optB88-vdW run on CdSnSSe (Pm), (001) plane strained biaxially by -3% finished: DOS near E_F (about ±0.2 eV) = 0.126 states/eV per atom
r2SCAN meta-GGA run on B2 CdAu, (110) plane strained biaxially by +1% finished: DOS near E_F (about ±0.2 eV) = 0.238 states/eV per atom, average v_F = 15.73 10⁵ m/s, strain energy E_s = 1.735 meV atom⁻¹, average in-plane normal stress (+ tensile, − compressive) = 1.595 GPa
AM05+SOC run on Sn2CuAu (P-3m1), +3.6% axial strain along [0001] at fixed cross-section finished: DOS near E_F (about ±0.2 eV) = 0.336 states/eV per atom, average v_F = 10.97 10⁵ m/s
GGA-PBEsol run on RuMnP2 (P21/m), (100) plane strained biaxially by -1.5% finished: DOS near E_F (about ±0.2 eV) = 0.485 states/eV per atom, strain energy E_s = 7.208 meV atom⁻¹, average in-plane normal stress (+ tensile, − compressive) = -6.516 GPa
PW91 run on β-Co, uniaxial [110] strain of -1% finished: DOS near E_F (about ±0.2 eV) = 1.124 states/eV per atom, average v_F = 3.789 10⁵ m/s, spin polarisation near the Fermi level = -73.54 %, largest atomic spin magnetic moment = 1.668 Bohr magnetons [experiment: Co (cubic close-packed (fcc), nanocrystalline, Fm-3m): ordered moment = 1.8 μB (film, 21.6 nm, for Co, 300 K, SQUID magnetometry)]
WC run on FeNi (C2/m), uniaxial [001] strain of +1.6% finished: DOS near E_F (about ±0.2 eV) = 0.889 states/eV per atom, average v_F = 3.006 10⁵ m/s, spin polarisation near the Fermi level = -60.43 %, largest atomic spin magnetic moment = 2.637 Bohr magnetons [experiment: unstrained Fe0.5Ni0.5 (alloy, Fm-3m): ordered moment = 2.6 μB (for Fe, neutron diffraction and magnetometry)]
GGA-PBEsol run on FeLaO3 (Pm-3m), under 20 GPa finished: DOS near E_F (about ±0.2 eV) = 0.484 states/eV per atom, spin polarisation near the Fermi level = -66.85 %, largest atomic spin magnetic moment = 2.139 Bohr magnetons [experiment: FeLaO3 (Pnma) at ambient pressure: ordered moment = 4.6 μB (for Fe)]
GGA-PBE run on Ni4GeSi3 (R3) finished: DOS near E_F (about ±0.2 eV) = 0.341 states/eV per atom
DFT-LDA run on In3Ag5Cu2 (Pm) finished: DOS near E_F (about ±0.2 eV) = 0.329 states/eV per atom
GGA-PBEsol run on NbMoN2 (P-3m1), +1.5% shear strain between [1-100] and [0001] finished: DOS near E_F (about ±0.2 eV) = 0.386 states/eV per atom, strain energy E_s = 2.012 meV atom⁻¹, shear stress τ = 4.240 GPa
DFT-LDA run on NaCl-type InAs, (111) plane strained biaxially by +0.8% finished: DOS near E_F (about ±0.2 eV) = 0.539 states/eV per atom, average v_F = 8.855 10⁵ m/s, strain energy E_s = 0.975 meV atom⁻¹, average in-plane normal stress (+ tensile, − compressive) = 0.833 GPa
vdW-DF-cx run on ZrTaGe2Si2 (C2) finished: DOS near E_F (about ±0.2 eV) = 0.271 states/eV per atom